DFT results

binary-encounter-Bethe (BEB) theory on Hartree-Fock orbitals with an ωB97M-V threshold gives gaseous TaO2F (name: fluorodioxotantalum) (remark: not checked against measurements; Hartree-Fock's electronic state may differ from DFT's) a total electron ionization (EI) cross-section maximum of 7.63 Å² and an electron energy at which the ionization cross section peaks of 98 eV. r²SCAN+rVV10 with PBEsol's Born charges and ε∞ gives (In, Ta) co-doped anatase TiO<sub>2</sub> (2 In_Ti + 2 Ta_Ti in 8 f.u.) (lowest arrangement found, stress-free, space group P-1, the ideal anatase cell's axes a ≤ b, single domain at 0 K and fixed strain) (remark: this method missed its lab check) a b-axis relative permittivity between −1 and +1 MV/cm of 44.6, a field-induced polarization along b at 1 MV/cm of 3.86 μC/cm2 and a stored energy density U under an electric field of 1 MV/cm along b of 1.90 J/cm³. r2SCAN gives Mg1 Pd2 in Pnma (axes b < a < c) an a of 5.471 angstrom, a cell length b of 4.141 angstrom and a unit-cell parameter c of 8.096 angstrom. Experiment gives it a = 5.442, b = 4.167, c = 8.013 Å (powder X-ray diffraction, on the paper's own axes). r²SCAN on r²SCAN+rVV10 geometries predicts that substitutional N on the O site at the 180° domain wall lying in the (100) plane of tetragonal BaTiO<sub>3</sub> (with a and b clamped to SrTiO3, charge -1, defect at (0.5, 0.5, 0) of the non-polar parent's cell, one defect per 65 Å² of wall, wall moving held flat) (remark: not checked against measurements) has an energy barrier for moving the defect-free domain wall over the same wall area of 0.312 eV. ωB97M-V//ωB97X-D3(BJ) gives the gas-phase dissociative ionization e⁻ + GeMeI → GeI⁺ + CH3 + 2 e⁻ (remark: not checked against measurements) a 0 K thermochemical threshold energy of 9.83 eV. HSE06 gives a Si vacancy close to the SiO<sub>2</sub>/4H-SiC interface, SiO<sub>2</sub> covering both polar faces of the 4H-SiC (6.4 Å into the 4H-SiC from interface 2, the C face, (000-1), of 4H-SiC against SiO2, at a site bonded to 4 C, Fermi level at the VBM of 4H-SiC, against Si) (remark: one site in one model; the defect moves or rebonds away from this site; a broken-symmetry spin state; not checked against measurements) a formation energy of the 0 charge state of 7.45 eV. HSE06 (partly with r²SCAN force constants) + T-matrix and Boltzmann transport predicts that P on In's site in wurtzite InN in P63mc (charge +2, no free-carrier scattering, 1e20 defects/cm³, averaged over directions) (remark: the same calculation in r2SCAN missed its lab check on dopants that give free carriers; the defect's scattering is probably a little low) has a lattice thermal conductivity (T = 300 K, boundary mean free path Λ<sub>b</sub> = 20 nm) of 8.94 W/(m·K), a lattice thermal conductivity (T = 300 K, boundary mean free path Λ<sub>b</sub> = 100 nm) of 18.2 W/(m·K) and a lattice thermal conductivity (T = 300 K, boundary mean free path Λ<sub>b</sub> = 1000 nm) of 35.2 W/(m·K). ωB97M-V//ωB97X-D3(BJ) predicts that the gas-phase dissociation SiH(OH)⁺ → Si(OH)⁺ + H (remark: not checked against measurements) has an energy of dissociation at 0 K of 0.89 eV. r²SCAN on r²SCAN+rVV10 geometries predicts that one NH3 molecule in amorphous SiOCN with 11 at.% H (Si<sub>40</sub>O<sub>40</sub>N<sub>18</sub>C<sub>10</sub>H<sub>14</sub> model) (at one cell's lowest site, centred 2.4 Å from the nearest atom of the undisturbed glass, closest contact H to O 2.04 Å) (remark: not checked against measurements; the glass is a bond-switching model) has a solution energy (relative to the free gas, negative if bound) of -0.57 eV. ωB97M-V//ωB97X-D3(BJ) predicts that the gas-phase reaction e + MoHF → MoH + F⁺ + 2e (remark: not checked against measurements) has a 0 K thermochemical threshold energy of 22.52 eV. ωB97M-V//ωB97X-D3(BJ) predicts that the gas-phase dissociative electron attachment e⁻ + Zr(NH2)2(NMe2) → Zr(NH2)2 + NMe2⁻ (remark: not checked against measurements; a ground state's spin is unsure; spin-contaminated) has a 0 K thermochemical threshold energy of 3.49 eV. r²SCAN+rVV10 predicts that the etch step H(g) → H (on its neighbour Ge), with the surface's Ge-Ge parted (the first reaction of H• near the Ge-Ge back bond of (*Ge)2GeH2; once the site has reacted with 1 H2) on Si<sub>0.5</sub>Ge<sub>0.5</sub>(100)-(2×1), with one H on each dimer atom (1.22 nm² cell) (remark: one random arrangement of the alloy) has a new germanium–hydrogen bond length in the product of 1.56 angstrom.